Computed values

PET-OMat-S (machine-learned potential) predicts that AlCuGa4Te8 (P-42m) has a minimum optical phonon frequency ω_min at the Γ point (imaginary modes negative) of 42.44 cm-1.
hybrid DFT (HSE06) gives 6H-zinc sulfide (P6_3mc) (pressurized to 4.5 GPa) a calculated minimum direct band gap of 3.572 eV. When ZnS (6H, P63mc) at ambient pressure is measured, the band gap is 3.84 eV.
DFT (r2SCAN) predicts that alpha-gallium oxide (biaxially strained by -3.6% in the (10-10) plane) has a minimum optical phonon frequency ω_min at the Γ point (imaginary modes negative) of 163.6 cm-1, an average ε_∞ of 3.936 and a zero-frequency electronic refractive index (directional average) of 1.984. Experimentally, Ga2O3 (R-3c) has a refractive index of 2.01 (film, 269 nm, at 633 nm, spectroscopic ellipsometry). Experimentally, unstrained Ga2O3 (α, corundum, R-3c) has an electronic permittivity of 3.69.
hybrid DFT (HSE06) gives A15 trivanadium silicide (Pm-3n) (ε = +1.6% along [111], all other strain components zero) a DOS within ~0.2 eV of E_F of 1.059 states/eV per atom, an elastic strain energy of 3.290 meV atom⁻¹ and a σ_uniaxial (tensile > 0) of 4.895 GPa.
DFT (r2SCAN) gives BrF3N4Th4 (I4mm) a CBM effective mass of 0.92 mₑ.
HSE12s predicts that InPO4 (I41/amd) has a calculated minimum direct band gap of 5.532 eV.
DFT (r2SCAN) predicts that Ag2MgO4Si (I-42m) has an enthalpy of formation of -1.90 eV atom⁻¹.
DFT-PBEsol predicts that CdGaAsS (R3m) has a Debye temperature from elastic constants of 279.2 K.
r²SCAN+rVV10 predicts that CrGe2 (P6_222) (remark: doubtful: it includes the strain energy of another functional's geometry) has an enthalpy of formation of 0.20 eV atom⁻¹.
N12 predicts that AuIrO2 (P6_3/mmc) (remark: without LO-TO splitting) has a top zone-centre optical mode of 622 cm-1.
evGW0@r²SCAN predicts that Mg2Hg4Se3S3 (P1) has a calculated band-gap energy of 1.33 eV.
hybrid DFT (HSE06) gives CaIrO3-type magnesium metagermanate (biaxially strained by +1% in the (010) plane) a calculated band-gap energy of 4.53 eV. Experiment gives unstrained MgGeO3 (Pbca) an optical gap of 5.68 eV (polycrystal, 295 K, diffuse reflectance).